Computed values

[LDA] Y3CuO (Cmcm, no. 63): D(E) averaged from about 0.4 eV below to about 0.4 eV above EF = 0.786 states/eV per atom
[r2SCAN] Y8IrZn2 (C2/m, no. 12), (110) slab, film thickness 9.6 Å: vacuum work function = 3.1 eV
[MACE-MPA-0 (machine-learned potential)] alpha-TeVO4: atomic volume = 13 Å3/atom [measured: volume = 13.41 Å³/atom (diffraction)]
[r2SCAN] AuIn2Sn2Sb (R-3m), (11-20) surface, 10.7 Å film: vacuum work function = 4.2 eV
[r2SCAN] Ag5Se (P-62m, no. 189), neutral missing Se atom, 36-atom supercell: D(E) averaged from about 0.4 eV below to about 0.4 eV above EF = 0.196 states/eV per atom
[PBEsol] PuCu2Si2 (I4/mmm), (100) surface, 3.9 Å film (remark: not the ground state): vacuum work function = 4.1 eV
[PET-MAD-S 1.6 (machine-learned potential)] body-centered cubic sodium, (111) slab, film thickness 14.5 Å: surface formation energy = 0.3 J/m² [measured: Na (Im-3m): mean surface energy = 0.28 J/m²]
[r2SCAN] TiRh2 (Pnma, no. 62): length of lattice vector a = 5.280 angstrom, length of lattice vector b = 4.133 angstrom, c-axis length = 7.828 angstrom, D_calc = 9.862 g cm⁻³, average nearest-neighbor distance ⟨dNN⟩ = 2.557 angstrom, shortest interatomic distance = 2.554 angstrom